First-principles data

formula, space group, system, experiment, functional, remark, result
BaSrTi2O6, Cm, +3% biaxial strain in the (001) plane, -, PBEsol, without LO-TO splitting, top zone-centre optical mode 740 1/cm
BaCaZr₂O₆, No. 121, -, -, r2SCAN, -, formation energy from the elements -3.55 eV per atom
ScSbSeTe₂, No. 160, (0001) in-plane biaxial strain of -2%, -, LDA, -, atomic volume 26.9 Å³/atom
EuGeN₂, No. 156, -, -, PET-OMat-S (machine-learned potential), -, formation energy from the elements -0.33 eV per atom
Zn₃PSb, No. 25, (001) in-plane biaxial strain of -1.2%, -, MACE-MPA-0 (machine-learned potential), -, atomic volume 21.7 Å³/atom
titanium disulfide, No. 122, -, -, AM05, -, calculated min. direct gap 1.761 eV
lead metastannate, No. 38, -, "PbSnO3 (Fd-3m): band gap 2.8 eV (powder, UV-vis diffuse reflectance)", GW (G₀W₀@PBE), -, calculated energy band gap 1.88 eV
Ba₃CoV₂O₉, No. 164, -, -, PBE+U, -, formation energy from the elements -2.68 eV per atom
PbZnSeTe, No. 156, -, -, WC, -, calculated min. direct gap 1.543 eV
BiInTe₃, -, 2D sheet, -, HSE06@PBE, -, calculated min. direct gap 0.755 eV
Mg₆LuSc, No. 187, -, -, r2SCAN, doubtful: it includes the strain energy of another functional's geometry, formation energy from the elements -0.03 eV per atom
WMoO₆, No. 25, (010) in-plane biaxial strain of +1%, -, PBEsol, -, maximum distance from Mo to its first-shell neighbors 1.917 Å; ε_⊥ (normal to the (010) plane) -0.359 %
HfTi2CN2, P-3m1, -, -, PET-OMat-S (machine-learned potential), without LO-TO splitting, top zone-centre optical mode 624 1/cm
wurtzite indium nitride, -, "ε_[11̄00] = +1.5%, uniaxial", -, r2SCAN, -, E(ε) − E(0) 1.651 meV/atom; σ_uniaxial (tensile > 0) 2.398 GPa
Fe4Pd, R-3m, -, -, PBE, -, atomic volume 12.7 Å³/atom
Mg₂Pd₃O₈, No. 186, under +2.25% shear between [11̄00] and [0001], -, PBEsol, "doubtful: the k-points may have missed a band edge, or a crossing of bands", electron band mass 1.44 m_0